Simulation summary

DFT-PBEsol predicts that GaAlP2 [P3m1] has a cell volume per atom of 20 Å^3/atom.

MACE-MPA-0+D3(BJ) (machine-learned potential) gives BiNbO4 [Cmmm] a cell volume per atom of 14 Å^3/atom. Measurements on BiNbO4 (P-1) find a volume of 13.55 Å³/atom (diffraction).

DFT-PBE predicts that Cs2TaNbO6 [Pmm2] has a cell volume per atom of 19 Å^3/atom.

DFT-PBE predicts that Sr₆SiGeO₂ [Pmma] (Pmma order with 33% unlike pairs) has a cell volume per atom of 26 Å^3/atom.

PBE+U gives Mn₃FeSn₂O₈ [C2/m] a cell volume per atom of 13 Å^3/atom.

revPBE predicts that In3PAsSb [P3m1] has a cell volume per atom of 31 Å^3/atom.

DFT-PBEsol gives Ga5As4Sb [Cm] a cell volume per atom of 24 Å^3/atom.

DFT-PBE predicts that Mn₂FeCo₃Ni₆ [Pmm2] (+1.6% biaxial strain in the (001) plane) has a cell volume per atom of 11 Å^3/atom.

r2SCAN+SOC gives Hf₃SnO₈ [I4̄2m] a cell volume per atom of 11 Å^3/atom.

PBE+U gives Cs2KMn3F9 [R3m] a cell volume per atom of 18 Å^3/atom.

DFT-PBEsol predicts that Heusler Rh₂CuSn (+3.6% biaxial strain in the (001) plane) has a cell volume per atom of 15 Å^3/atom. Experimentally, unstrained Rh2CuSn (Fm-3m) has a volume of 14.51 Å³/atom (diffraction).

DFT-PBEsol gives Rb₂Ni₃S₄ [Fmmm] (-0.75% uniaxial strain along [010]) a cell volume per atom of 22 Å^3/atom.

DFT-PBEsol predicts that In₂NAs [P4̄m2] has a cell volume per atom of 21 Å^3/atom.

PET-OMAD-S (machine-learned potential) predicts that Zr₃TiSi₄ [Pm] has a cell volume per atom of 17 Å^3/atom.

DFT-PBEsol gives HfZrNb2O8 [Pm] a cell volume per atom of 11 Å^3/atom.

AM05 predicts that BiRuTi2O6 [R3] has a cell volume per atom of 11 Å^3/atom.